Calculated properties

vdW-DF-cx predicts that TiZrBa₂O₆ (space group Pmm2, #25) (remark: doubtful) has a hole effective mass mh* harmonically averaged over directions of 1.270 m_e.
When InTaO4 (P2/c) is measured, the volume is 11.98 Å³/atom (diffraction). PBEsol predicts that indium orthotantalate (space group Cmmm, #65) has a V/N of 12.4 Å³ per atom.
PBEsol gives Si₂GeSn (space group P-4m2, #115) ((001) in-plane biaxial strain of +1%) (remark: doubtful: the gap is so narrow that the bands may be crossed or inverted) a calculated bandgap of 0.12 eV.
LDA gives VTaTi₂ZrN₅ (space group Imm2, #44) (uniaxial strain ∥ [001]: -4.5%) a mean density of states in a window of roughly ±0.2 eV centred on EF of 0.586 states/eV per atom and a maximum atom-resolved spin moment of 0.000 μB.
PBEsol gives ZnNaAs (space group P4/nmm, #129) ((001) in-plane biaxial strain of +0.75%) a V/N of 20.2 Å³ per atom.
PBE gives a 2D form of ReWO₆ (+4.8% in-plane biaxial strain) (remark: doubtful) an E_vac − EF of 5.82 eV.
PBE gives Ti₂ZnMgO₆ (space group C2/c, #15) a me* of 2.30 m_e.
r2SCAN predicts that a sheet of TaTe2 (+3% biaxial strain in its plane) has an E_vac − EF of 5.13 eV.
PBE+D3(BJ) gives Na4SiGeO6 (space group Cm) (at 3 GPa) a calculated minimum vertical band gap of 3.725 eV.
PBE+U gives CrKOF₃ (space group Pbam, #55) a V/N of 15.9 Å³ per atom.
PBE predicts that SnZnCdO₄ (space group Pmma, #51) ((001) in-plane biaxial strain of -1.6%) has a longest Sn bond length in the first coordination shell of 2.155 Å and an εzz (z normal to the (001) plane) of 1.894 %.
PET-MAD-S 1.6 (machine-learned potential) gives In3AlN2As2 (space group R3m) a heat of formation of -0.13 eV per atom.
PET-OMat-S (machine-learned potential) predicts that B5NP4 (space group Cm) has an elastic Debye temperature θD of 1002 K.
r2SCAN gives Hf2CSi (space group Pmmn) (remark: doubtful) a mean distance to the closest neighbouring atom of 2.342 Å.
PBE gives Al₅GaP₅Sb (space group Cm, #8) a crystallographic density Dx of 2.998 g/cm^3, a mean distance to the closest neighbouring atom of 2.404 Å, an a-axis length of 17.30 Å, a cell length b of 3.976 Å, a c of 7.961 Å and a conventional unit cell angle β of 103.2 degrees.
PET-OMat-S (machine-learned potential) gives CuCo₃ (space group P4/mmm, #123) an incompressibility of 171 GPa.
r²SCAN+rVV10 predicts that Mg3Zn2O5 (space group R-3m) has a calculated bandgap of 3.14 eV.
rVV10 gives Sn₂FeMn₅ (space group Amm2, #38) (under 15 GPa) a net magnetic moment μ of 1.14 μB per atom.
PBE gives a 2D form of Al₂SeS (in the Ga₂SeS lattice) a calculated bandgap of 1.96 eV.
HSE06 predicts that AlLaH₆ (space group R-3m, #166) ((0001) in-plane biaxial strain of +0.5%) has a calculated minimum vertical band gap of 4.132 eV.
revPBE predicts that cadmium tin nitride (space group P-4m2, #115) has a calculated bandgap of 0.00 eV.
PET-OMAD-S+D3(BJ) (machine-learned potential) predicts that BiSb₅Te₆ (space group P3m1, #156) ((0001) in-plane biaxial strain of +0.8%) has a V/N of 29.8 Å³ per atom.
r2SCAN predicts that rutile-type ruthenia has a mean density of states in a window of roughly ±0.2 eV centred on EF of 0.489 states/eV per atom.
PBEsol predicts that Ir2GaBi (space group P-6m2) has a mean density of states in a window of roughly ±0.2 eV centred on EF of 0.427 states/eV per atom and an average band velocity magnitude at EF of 6.428 10⁵ m/s.
LDA gives VZrHfTe₆ (space group P3m1, #156) (ε = +4.5% along [1-100], all other strain components zero) a net magnetic moment μ of 0.13 μB per atom.
PBE predicts that NiPt₂IrSi₄ (space group Pm, #6) (under 4 GPa) has an a-axis length of 5.408 Å, a cell length b of 3.503 Å, a c of 5.957 Å, a crystallographic density Dx of 11.09 g/cm^3, a mean distance to the closest neighbouring atom of 2.384 Å and a shortest center-to-vertex distance in the Pt coordination polyhedron of 2.357 Å.
Measurements on Sb2SeTe2 (alloy, R-3m) find a band gap of 0.42 eV (98 K, FTIR). r²SCAN0 predicts that Sb₂SeTe₂ (space group R3m, #160) has a calculated minimum vertical band gap of 0.840 eV.
In the lab, Si (Fd-3m) shows a volume of 20.02 Å³/atom (diffraction). Tersoff (force field) predicts that R8 elemental silicon (space group R-3, #148) has a V/N of 18.2 Å³ per atom.
PET-OMAD-S+D3(BJ) (machine-learned potential) gives AlGaP₂ (space group Pmn2₁, #31) ((001) in-plane biaxial strain of +3%) a strain energy Es of 12.62 meV atom⁻¹ and an average in-plane normal stress (+ tensile, − compressive) of 3.325 GPa.
PET-MAD-S 1.6 (machine-learned potential) predicts that PbAgKN₂ (space group P-4m2, #115) has a lowest zone-centre optic mode frequency (negative when imaginary) of -32.05 cm-1.
PET-OMat-S (machine-learned potential) gives BCT-zinc monoxide a lowest zone-centre optic mode frequency (negative when imaginary) of 54.03 cm-1.
optB88-vdW gives a 2D form of SnPbO₂ (uniaxially strained in-plane by +2%, normal to a shortest lattice vector, remaining dimensions unchanged) an electron affinity (EA) of 2.56 eV.